First-principles data

compound; space group; system; measured; method; remark; result
ordered ScGa0.5Al0.5O3; R3, #146; -; -; MACE-MPA-0 (machine-learned potential); -; formation energy -3.09 eV/atom
GaN4Sc2Y; P1, #1; -; -; GGA-PBEsol; -; volume 11.8 Å³/atom
boron nitride (BN); Fmm2, #42; +1.5% biaxial strain in the (010) plane; unstrained BN (hexagonal layered, P63/mmc): band gap 6.08 eV (two-photon excitation spectroscopy); HSE03; -; calculated band gap 4.33 eV
copper(II) bromide (CuBr2); C2/m, #12; -0.8% biaxial strain in the (001) plane; -; r2SCAN+D3(BJ); -; "longest distance from Br to its first shell of neighbours 2.405 Å; strain normal to the (001) plane 0.598 %"
hexagonal Mg2Ni; -; -2.4% biaxial strain in the (10-10) plane; unstrained Mg2Ni (P6222): volume 17.25 Å³/atom (diffraction); EAM (force field); -; volume 18.8 Å³/atom
In5BN6; Cm; -; -; GGA-PBEsol; -; volume 13.7 Å³/atom
AuCK5Se; R3m, #160; -; -; GGA-PBE; -; formation energy -0.01 eV/atom
WTe2; -; sheet; -; revPBE; -; density of states within about 0.2 eV of the Fermi level 0.150 states/eV per atom
PtNi2Cu4; R3m; -; -; GGA-PBE; -; formation energy -0.01 eV/atom
vysotskite (PdS); P42/m; -; -; MACE-MPA-0 (machine-learned potential); -; "elastic constant C44 25.85 GPa; Poisson's ratio (Hill average) 0.374; longitudinal speed of sound in a polycrystal 4.929 km/s; transverse speed of sound in a polycrystal 2.209 km/s; elastic Debye temperature 283.1 K"
PdFe; R-3m; on the lattice of NiFe; -; GGA-PBE; doubtful; "density of states within about 0.2 eV of the Fermi level 0.694 states/eV per atom; spin polarisation near the Fermi level -36.99 %"
InPS4; I-4, #82; at 2 GPa; -; GGA-PBE; -; mean electron effective mass 0.37 m_e
AlFe3Mg2Sm6; P6_3cm, #185; -; -; GGA-PBE; -; volume 23.6 Å³/atom
tin(IV) fluoride (SnF4); I4/mmm, #139; -; -; GW (G0W0 from PBE); -; calculated smallest direct gap 6.901 eV
AlB7N8; Cm, #8; at 4 GPa; -; PBE+D3(BJ); doubtful; hole mass (harmonic mean over directions) 1.073 m_e
CuAu-ordered AlGaN2; P-4m2; +2% biaxial strain in the (001) plane, other dimensions held; -; GGA-PBEsol; -; "mean distance to the nearest neighbour 1.934 Å; shortest distance from Al to its first shell of neighbours 1.921 Å; longest distance from Al to its first shell of neighbours 1.921 Å"
TaWCo4; P-3m1; -; -; GGA-PBE; -; net magnetic moment 0.00 μB/atom
Cs2CuGaI6; Fm-3m, #225; -; -; GGA-PBE; -; volume 38.8 Å³/atom
AgCuPt; P3m1, #156; -; -; PET-OMat-S (machine-learned potential); -; volume 15.0 Å³/atom
Na4FeO3; Cc; -; a = 10.967, b = 5.82, c = 8.224 Å (diffraction, on the paper's own axes); PBE+U; -; "lattice constant a 11.13 Å; lattice constant b 5.868 Å; lattice constant c 8.258 Å; β of the conventional cell 113.4 °"
ordered Zr0.25Ti0.75Si0.75Ge0.25; Pm, #6; +1.6% biaxial strain in the (001) plane; -; PET-OMat-S (machine-learned potential); -; volume 16.3 Å³/atom
Lu2O7Pb2; C2/m, #12; -; -; r2SCAN+rVV10; -; volume 16.4 Å³/atom
C2TaZr; P4/mmm, #123; -; -; GGA-PBEsol; -; lowest optical phonon at the zone centre (negative if imaginary) 195.2 cm⁻¹
wurtzite indium nitride; -; -; formation enthalpy -17.6 kJ/mol (wurtzite, 298 K); GGA-PBEsol; -; formation energy -0.04 eV/atom